First-principles data

PBEsol predicts that trigonal Ga<sub>2</sub>AsSb (P3m1) has a density of states within about 0.4 eV of the Fermi level of 0.050 states/eV per atom.
LDA gives tetragonal iron(II) oxide (FeO) (P4<sub>2</sub>/mmc) (remark: not the ground state) a magnetic moment of 1.2 μB per atom.
LDA gives 2H-tantalum disulfide a formation energy of -1.2 eV per atom. Experimentally, it has a formation enthalpy of -354 kJ/mol, or -1.223 eV/atom (powder, Kubaschewski's thermochemical tables).
PET-MAD-S 1.6 (machine-learned potential) predicts that monoclinic Nb<sub>4</sub>AsN<sub>3</sub> (C2) has a bulk modulus of 245 GPa.
r2SCAN gives tetragonal NiCuSrAs<sub>2</sub> (I-4m2) a density of states within about 0.4 eV of the Fermi level of 0.380 states/eV per atom.
PBEsol predicts that the (110) surface of orthorhombic CrVO4 (Cmcm) (9.2 Å film) has an ionization energy of 4.9 eV.
PET-MAD-S 1.6 (machine-learned potential) predicts that orthorhombic WTaN<sub>2</sub> (Pmc2<sub>1</sub>) has a formation energy of -0.8 eV per atom.
PBEsol predicts that Se at the I position (SeI) in a sheet of In<sub>2</sub>SbI (with 11.1% selenium) (remark: doubtful) has a work function of 4.7 eV.
PBE+D4 gives a sheet of BiSbSeTe2 (C2/m) (2 layers) a calculated band gap of 0.5 eV.
LDA predicts that a (110)-oriented tetragonal AlInN<sub>2</sub> surface (I-42d) (film 8.3 angstroms in thickness) (remark: doubtful: it includes the strain energy of another functional's geometry) has a surface energy of 2.1 J/m².
r2SCAN gives cubic aluminum nitride (AlN) (F-43m) a lattice constant a of 4.370 Å, a density of 3.263 g/cm³, a mean distance to the nearest neighbour of 1.892 Å and a mean distance from Al to its 4 nearest neighbours of 1.892 Å. Experiment gives it a = 4.38 Å (zincblende). Experiment gives AlN (P63mc) a density of 3.3 g/cm³ (ceramic, 99% purity).
LDA gives a (001)-oriented α-iron surface (film 4.3 angstroms in thickness) a density of states within about 0.2 eV of the Fermi level of 1.172 states/eV per atom, a spin polarisation near the Fermi level of -72.17 % and a largest spin moment on one atom of 3.082 μB.
PBE gives monoclinic Zn<sub>4</sub>Sr<sub>7</sub>BaS<sub>12</sub> (Pm) an electron effective mass of 0.51 electron masses.
MACE-MPA-0 (machine-learned potential) predicts that triclinic Ba<sub>3</sub>B<sub>6</sub>Sn<sub>2</sub>O<sub>16</sub> (P-1) has a formation energy of -2.6 eV per atom.
PBEsol predicts that a (11-20)-oriented rhombohedral GaIn<sub>4</sub>As<sub>5</sub> surface (R3m) (film 4.2 angstroms in thickness) has a mean distance to the nearest neighbour of 2.534 Å, a distance between the film's outermost nuclei of 2.778 Å and a shortest distance between two atoms of 2.401 Å.
PET-OMat-S (machine-learned potential) predicts that a neutral Pd vacancy in K2PdCl4 (P4/mmm) (under +0.75% of biaxial strain in the (001) plane, 28-atom cell, from the pure elements) has a formation energy of 3.2 eV.